- Tl2AlF5 (No. 63), substitutional Zn on the Tl site (ZnTl), 1 out of 8: DD-r2SCANH (remark: doubtful) computed width of the largest electronic gap close to E_F 3.872 eV
- ferroelectric lithium metaniobate, substitutional Ge on the Li site (GeLi), 1 out of 8: DFT (PBEsol) computed width of the largest electronic gap close to E_F 1.558 eV, computed energy of the lowest unoccupied state relative to the highest occupied state 0.000 eV [measured: undoped LiNbO3 (R3c): optical gap = 3.8 eV (single crystal, approximate, absorption edge at 330 nm)]
- Ba4Mg2AsO5 (P1), far pair: HISS computed width of the largest electronic gap close to E_F 2.415 eV, computed energy of the lowest unoccupied state relative to the highest occupied state 2.415 eV
- enargite-type copper(I) tetrathiophosphate, substitutional Bi on the P site (BiP), 1 out of 4: HSE06 hybrid DFT computed width of the largest electronic gap close to E_F 1.359 eV, computed energy of the lowest unoccupied state relative to the highest occupied state 0.852 eV
- gallium monosulfide (GaS) (No. 166), substitutional Bi on the S site (BiS), 1 out of 26: r2SCAN+D3(BJ) computed width of the largest electronic gap close to E_F 1.657 eV, computed energy of the lowest unoccupied state relative to the highest occupied state 0.000 eV [measured: GaS (3-layer polytype, R-3m): band gap = 2.55 eV (film, room-temperature photoluminescence)]
- Mg2Cd3S3Te2 (No. 8), neutral Te vacancy defect (VTe) (next to 1 Cd and 3 Mg), 30-atom simulation cell: r2SCAN meta-GGA computed width of the largest electronic gap close to E_F 0.699 eV, computed energy of the lowest unoccupied state relative to the highest occupied state 0.699 eV
- TiSn3S6Se2 (P3m1): HSE06+D3(BJ) computed width of the largest electronic gap close to E_F 1.029 eV, computed energy of the lowest unoccupied state relative to the highest occupied state 1.029 eV
- Cd4HgS3Se2 (No. 8): DFT (PBEsol) computed width of the largest electronic gap close to E_F 0.249 eV, computed energy of the lowest unoccupied state relative to the highest occupied state 0.249 eV